* AuBiCsRb in Ama2, orthorhombic: HSE06 incompressibility 13 GPa
* O<sub>4</sub>VY in I4<sub>1</sub>/amd, tetragonal: PET-OMAD-S+D3(BJ) (machine-learned potential) average volume per atom 13 Å³/atom; vs measured: volume = 13.28 Å³/atom (diffraction)
* Re2SSe3 in P-3m1: r2SCAN+rVV10 heat of formation -0.1 eV/atom
* CaCuNiSi<sub>2</sub> in I-4m2, tetragonal: HSE06 heat of formation -0.5 eV/atom
* Ti2SSeTe2 in P3m1, -3.6% equibiaxial strain in (0001): rVV10 (remark: without LO-TO splitting) highest Γ-point phonon frequency 356 1/cm
* Au<sub>3</sub>La<sub>2</sub>Zn in Pmm2, orthorhombic: EV93 electronic DOS in a window of about ±0.2 eV centered on the Fermi energy 0.763 states/eV per atom
* Ca<sub>3</sub>Lu<sub>2</sub>Rh<sub>6</sub>Y in Cmmm, orthorhombic: HSE12 electronic DOS in a window of about ±0.4 eV centered on the Fermi energy 0.238 states/eV per atom
* TeZr in P4/nmm, tetragonal: PBEsol average volume per atom 24 Å³/atom; vs measured: TeZr (P-6m2): volume = 23.68 Å³/atom (diffraction)
* HKS in P2<sub>1</sub>/m, monoclinic, (001)-plane biaxial strain: +2.4%: r²SCAN distance from hydrogen to the furthest atom in its first coordination sphere 1.345 angstrom, strain perpendicular to the (001) plane -0.776 %
* Pb4SnS4Se in R-3m, +1% biaxial strain in the (0001) plane: PBEsol E(ε) − E(0) 1.277 meV/atom, average in-plane normal stress (+ tensile, − compressive) 0.788 GPa
* Bi<sub>2</sub>GeIn<sub>2</sub> in C2/m, monoclinic, cell parameters taken from In<sub>2</sub>SnBi<sub>2</sub>: HSE06 computed band gap E<sub>g</sub> 0.0 eV
* CsY2TlSe4 in P-6m2: SCAN average volume per atom 31 Å³/atom
* Ir<sub>4</sub>ScY<sub>3</sub> in P4/mmm, tetragonal: HSE06 computed band gap E<sub>g</sub> 0.0 eV
* AlSc<sub>2</sub>Zr in P4/mmm, tetragonal, cell parameters taken from MgSc<sub>2</sub>Zr: SOGGA electronic DOS in a window of about ±0.2 eV centered on the Fermi energy 1.038 states/eV per atom, mean magnitude of the group velocity on the Fermi surface 2.391 10⁵ m/s
* Ag<sub>3</sub>Ba<sub>2</sub>CuO<sub>4</sub> in C2/m, monoclinic: r²SCAN average volume per atom 18 Å³/atom
* PdY in Cmcm, orthorhombic, +2.4% [010] uniaxial strain, lateral dimensions fixed: HSE03 electronic DOS in a window of about ±0.2 eV centered on the Fermi energy 0.609 states/eV per atom, mean magnitude of the group velocity on the Fermi surface 5.109 10⁵ m/s, E(ε) − E(0) 5.110 meV/atom, axial stress under uniaxial loading (tensile positive) 2.862 GPa
* Al<sub>4</sub>GaN<sub>2</sub>Sb<sub>3</sub> in I-4m2, tetragonal: LDA average volume per atom 19 Å³/atom
* CdPb<sub>3</sub>S<sub>3</sub>Se in R3m, rhombohedral: BEEF-vdW orientationally averaged effective hole mass (harmonic average) 0.369 mₑ
* F<sub>6</sub>FeIn in P-1, triclinic: r²SCAN (remark: doubtful) electron effective mass m* 8.69 mₑ
* O<sub>4</sub>SiSr<sub>2</sub> in I4/mmm, tetragonal: PBEsol elastic constant C<sub>13</sub> 88.87 GPa, elastic constant C<sub>33</sub> 254.0 GPa, elastic constant C<sub>44</sub> 75.01 GPa, polycrystalline Poisson's ratio ν (Hill average) 0.247, polycrystalline P-wave velocity 6.890 km/s, isotropic aggregate V<sub>S</sub> 3.992 km/s
* MgCd4Te5 in I-4m2, -3% biaxial strain in the (001) plane, other dimensions held: HSE06 computed band gap E<sub>g</sub> 2.0 eV
* O<sub>8</sub>PSc<sub>2</sub>V in I-4m2, tetragonal: LDA heat of formation -3.3 eV/atom
* scheelite CaO<sub>4</sub>W: LAK (remark: doubtful: it includes the strain energy of another functional's geometry) heat of formation -3.0 eV/atom; vs measured: formation enthalpy = -2.837 eV/atom (298 K)
* Li<sub>2</sub>NbO<sub>6</sub>Ta in R3, rhombohedral: PBEsol modulus of rigidity (Hill average) 79.28 GPa, Young's modulus (Voigt–Reuss–Hill average) 195.9 GPa, frequency of the highest optical mode at Γ in the computed cell 890.7 1/cm, alloy formation enthalpy from the R3c parent compounds LiNbO<sub>3</sub> and LiTaO<sub>3</sub> 1.799 meV/atom, polycrystalline Poisson's ratio ν (Hill average) 0.236, polycrystalline P-wave velocity 6.149 km/s
* Ag<sub>2</sub>ScSe<sub>6</sub>Sr<sub>2</sub>Y in Cm, monoclinic: r²SCAN computed band gap E<sub>g</sub> 0.9 eV
* AsCaMg<sub>2</sub>N in P4/mmm, tetragonal: N12-SX computed E<sub>g</sub>^dir 0.656 eV
* Mg<sub>5</sub>SSe<sub>3</sub>Te<sub>2</sub>Zn in P1, triclinic: r²SCAN average nearest-neighbor distance around Te (CN = 4) 2.740 angstrom
* ScAlN2 in I41/amd, -4.5% biaxial strain in the (110) plane, other dimensions held: Hartree-Fock computed E<sub>g</sub>^dir 9.154 eV
* Y2Sc3In2N7 in R3m, -3% biaxial strain in the (0001) plane: PET-OMat-S (machine-learned potential) E(ε) − E(0) 29.83 meV/atom, average in-plane normal stress (+ tensile, − compressive) -13.00 GPa
* CoIrMgZr in F-43m, cubic, (110)-plane biaxial strain: +1.5%: HSE12 average volume per atom 16 Å³/atom
* Ge<sub>2</sub>Rh<sub>4</sub>Zn in P4/mmm, tetragonal: HSE03+SOC electronic DOS in a window of about ±0.2 eV centered on the Fermi energy 0.275 states/eV per atom
* AgPdZr<sub>4</sub> in P4/mmm, tetragonal: HISS average volume per atom 21 Å³/atom